Calculated properties

## PdGeS₃, gold replacing palladium (Au_Pd) in a sheet, 1 out of 4
MGGAC results
remark: doubtful
M_tot per cell: 0.500 μ_B
largest single-site spin moment (m_max): 0.185 μ_B

## scheelite-type zirconium orthogermanate, bismuth replacing zirconium (Bi_Zr), 25% Bi doping
TASK results
M_tot per cell: 0.958 μ_B
largest single-site spin moment (m_max): 0.200 μ_B

## CuCoNiS₄ (space group Imma), neutral cobalt-on-nickel antisite (Co_Ni), supercell size: 28 atoms
OFR2 results
near-Fermi-level density of states (DOS, window half-width ≈ 0.4 eV): 0.430 states/eV per atom

## Rb2TiBr4I2 (space group C2/m), (001) surface, 12.4 Å film
GGA-PBEsol results
specific surface energy: 0.1 J/m2

## Mn₂Ta₂O₇ (space group C2/m), phosphorus replacing tantalum (P_Ta), 1 out of 6
r²SCAN results
remark: not the ground state
M_tot per cell: 30 μ_B
largest single-site spin moment (m_max): 4.390 μ_B

## Co₆Cu (space group C2/m), gold replacing cobalt (Au_Co) (next to 10 Co and 2 Cu), 1 out of 30
r²SCAN results
substitution energy E_sub: 0.9 eV

## ScPdSi (space group P-6m2)
r2SCAN+SOC results
enthalpy of formation: -1.0 eV/atom

## CuAu-type copper indium disulfide, platinum replacing copper (Pt_Cu), 1 out of 8
HSE06 results
calculated largest E_g near the Fermi energy: 1.569 eV
calculated HOMO-LUMO gap: 0.000 eV
measured: undoped CuInS2 (I-42d): band gap = 1.5 eV (optical absorption and thermoreflectance)

## inverse perovskite Sr₃GeO (space group Pnma), (001) slab, film 10.6 angstroms in thickness
GGA-PBEsol results
specific surface energy: 0.6 J/m2

## Ag₂GeS₂Se (space group Cmc2₁)
HSE06 results
lattice constant a: 12.01 angstrom
lattice parameter b: 7.147 angstrom
unit cell dimension c: 6.650 angstrom
mass density: 5.020 g/cm3
average nearest-neighbor distance: 2.338 angstrom
mean Se–neighbor distance (4 nearest neighbors): 2.588 angstrom

## imiterite (Ag₂HgS₂), (010) slab, film 15.7 angstroms in thickness
PBEsol+D3(BJ) results
IP: 5.3 eV

## Cu₄Al₃ (space group R3̄), neutral copper-on-aluminum antisite (Cu_Al), supercell size: 28 atoms
HSE06 results
near-Fermi-level density of states (DOS, window half-width ≈ 0.4 eV): 0.149 states/eV per atom

## MgGaAlSe₂Te₂ (space group C2)
HSE06 results
enthalpy of formation: -0.8 eV/atom

## LaCo2BP (space group I4mm), neutral B-on-P antisite, 25-atom cell
SCAN results
near-Fermi-level density of states (DOS, window half-width ≈ 0.4 eV): 0.548 states/eV per atom

## Rb₅CuSb₂ (space group R3̄m), europium replacing rubidium (Eu_Rb) (next to 8 Rb and 6 Sb), 1 out of 20
GGA-PBEsol results
remark: doubtful
M_tot per cell: 7.75 μ_B
largest single-site spin moment (m_max): 7.058 μ_B

## Sc₄Ru₃Fe (space group I4/mmm), (100) slab, film 11.2 angstroms in thickness
HSE06 results
near-Fermi-level density of states (DOS, window half-width ≈ 0.2 eV): 0.384 states/eV per atom
largest single-site spin moment (m_max): 3.381 μ_B

## platinum monosulfide (space group P4₂/m), silver replacing platinum (Ag_Pt) (site 2 of 3), 1 out of 16
optB88-vdW results
remark: doubtful: it includes the strain energy of another functional's geometry
substitution energy E_sub: 0.7 eV

## Be₃HgZn₂Te₆ (space group P3m1), chlorine replacing tellurium (Cl_Te) (next to 3 Be and 1 Zn), 1 out of 18
LDA results
remark: doubtful: it includes the strain energy of another functional's geometry
substitution energy E_sub: 0.8 eV

## Nb₅Ge (space group Cmmm), (010) slab, film 20.3 angstroms in thickness
HSE06 results
calculated band-gap energy: 0.0 eV

## MgRh2Ni (space group I-4m2), neutral N interstitial, 32-atom cell
HSE06 results
remark: doubtful: the average over energy may be far from the value at the Fermi level itself, and can even change the other way
near-Fermi-level density of states (DOS, window half-width ≈ 0.4 eV): 0.655 states/eV per atom

## FeRhCoGa (space group F4̄3m), (110) slab, film 8.2 angstroms in thickness
r²SCAN results
specific surface energy: 2.1 J/m2

## ReSi5N8 (space group P1), middle pair
r²SCAN results
remark: doubtful: the reference from which the result counts may be unsound
pair association energy (negative favors association): -0.866 eV

## CsH₄AlO₂F₄ (space group C2/c), neutral fluorine-site vacancy (V_F) (site 1 of 2), 24-atom cell, chemical potentials of the pure elements
SevenNet-0 (machine-learned potential) results
remark: doubtful: a label or description may not fit the structure that was computed
ΔE_f: 5.6 eV

## Ir2Co (space group I4/mmm), (101) surface, 10.3 Å film
HSE06 results
WF: 4.7 eV

## Rh₃Cu₇ (space group C2/m), (110) slab, film 14.1 angstroms in thickness
SG4 results
near-Fermi-level density of states (DOS, window half-width ≈ 0.2 eV): 1.038 states/eV per atom

## HfCoSi (space group Pnma)
MS-PBEl results
near-Fermi-level density of states (DOS, window half-width ≈ 0.4 eV): 0.649 states/eV per atom

## Rb2PtAs2 (space group C2/c), neutral Li interstitial, 30-atom cell, from the pure elements
GGA-PBEsol results
ΔE_f: 0.4 eV

## Ag₈In (space group I4/mmm), (001) slab, film 8.3 angstroms in thickness
HSE06 results
WF: 4.2 eV

## Sc6Sn2O (space group P-3m1), (0001) surface, 20.4 Å film
r²SCAN results
specific surface energy: 1.3 J/m2

## MnPt₃O₆ (space group Cmmm), neutral oxygen self-interstitial (Oᵢ), supercell size: 30 atoms
r²SCAN results
remark: not the ground state
calculated HOMO-LUMO gap: 0.033 eV

## ordered Mg₀.₇₅Hg₀.₂₅Se (space group Pmn2₁), gold replacing mercury (Au_Hg), 1 out of 4
r2SCAN+D3(BJ)-ATM results
substitution energy E_sub: 1.7 eV

## PbCdSn₃Te₅ (space group Cm)
PET-OMat-S (machine-learned potential) results
mean atomic volume: 33 Å^3/atom